{"formula": "RuHfPb2O6", "sg": "P4/mmm, tetragonal", "xc": "DFT-PBEsol", "volume [Å³ per atom]": 13}
{"formula": "rock-salt NbC", "sg": "Fm-3m", "xc": "optB88-vdW", "volume [Å³ per atom]": 11, "lab value": "volume 11.16 Å³/atom (diffraction)"}
{"formula": "Co2InSb", "sg": "P-6m2, hexagonal", "xc": "DFT-PBE", "volume [Å³ per atom]": 18}
{"formula": "Al2PAs", "sg": "R3m, rhombohedral", "xc": "DFT-PBEsol", "volume [Å³ per atom]": 22}
{"formula": "NbVC2", "sg": "P-6m2, hexagonal", "xc": "PET-OMat-S (machine-learned potential)", "volume [Å³ per atom]": 10}
{"formula": "NbHfSi2C4", "sg": "P3m1, trigonal", "case": "under uniaxial strain of +0.75% in the [0001] direction", "xc": "DFT-PBEsol", "volume [Å³ per atom]": 13}
{"formula": "PtHfSe4", "sg": "P2/m, monoclinic", "case": "biaxial ε∥ = +1.6%, (100) plane", "xc": "PBE+D3(BJ)", "volume [Å³ per atom]": 23}
{"formula": "FeB-type YNi", "sg": "Pnma", "case": "-1.6% biaxial strain in the (001) plane", "xc": "MACE-MPA-0 (machine-learned potential)", "volume [Å³ per atom]": 20, "lab value": "unstrained YNi (Pnma): volume 20.34 Å³/atom (diffraction)"}